Computed values

1. ZrZnGa (space group C2/m): r2SCAN volume per atom 17 Å³/atom
2. BiTeF (space group #156), uniaxial [11-20] strain of +0.8%: SevenNet-0+D3(BJ) (machine-learned potential) (remark: doubtful: it relaxed to a cell whose proportions differ from the given one's by over 8%) volume per atom 25 Å³/atom
3. zirconium nickel phosphide Zr2NiP (space group #38): r2SCAN volume per atom 17 Å³/atom
4. Y-Zn-Co compound Y2ZnCo3 (space group #166): PBEsol volume per atom 15 Å³/atom
5. lutetium manganese nickel germanide Lu2Mn3NiGe4 (space group #21): PBEsol volume per atom 16 Å³/atom
6. ZnTiO3 (zinc metatitanate) (space group #2), under biaxial strain of +2% in the (001) plane: PBEsol volume per atom 14 Å³/atom
7. Mg-W-Rh compound MgWRh2 (space group #123), under biaxial strain of +3% in the (100) plane: HSE06 volume per atom 15 Å³/atom
8. Ba-Ca-Cd compound BaCa4Cd (space group #123), under biaxial strain of +1.5% in the (001) plane: HSEsol volume per atom 41 Å³/atom
9. B4AlP3As2 (space group #160): PBEsol volume per atom 14 Å³/atom
10. Cd2Mg2STe3 (space group #8), at p = 0.5 GPa: PBEsol volume per atom 31 Å³/atom
11. Ti-W compound TiW3 (space group #71): HSE06 volume per atom 16 Å³/atom
12. In3AsS3 (space group #8), uniaxial [001] strain of +3%: r2SCAN+D4 volume per atom 28 Å³/atom
13. Zn5BeS3Te3 (space group #156): PBEsol volume per atom 22 Å³/atom
14. BFCl2 (space group Cmcm), at 1.5 GPa: HSE06+D3 volume per atom 20 Å³/atom
15. CsIn3Br4 (space group Cmmm): r2SCAN volume per atom 39 Å³/atom
16. Y-Rh-Au-Cu compound YRhAuCu (space group #47): PBEsol volume per atom 16 Å³/atom
17. Al3P2Sb (space group #119), under biaxial strain of -1% in the (001) plane: SOGGA volume per atom 23 Å³/atom
18. Rh-Cu compound Rh5Cu (space group #123), at p = 16 GPa: vdW-DF2 volume per atom 14 Å³/atom
19. LiLa2NbO6 (space group P21/c): PET-OMAD-S+D3(BJ) (machine-learned potential) volume per atom 13 Å³/atom
20. wurtzite cadmium sulfide (space group #186): r2SCAN volume per atom 25 Å³/atom; vs experiment: volume = 25.12 Å³/atom (diffraction)
21. InB3As4 (space group R3m), at 10 GPa: SCAN+rVV10 volume per atom 15 Å³/atom
22. calcium magnesium hydride CaMg2H6 (space group #123): PBEsol volume per atom 12 Å³/atom
23. tantalum aluminum carbide TaAlC2 (space group #123): SevenNet-0 (machine-learned potential) volume per atom 11 Å³/atom
24. La-Ag-Zn compound La4Ag3Zn (space group #123), at p = 4 GPa: vdW-DF3-opt2 volume per atom 25 Å³/atom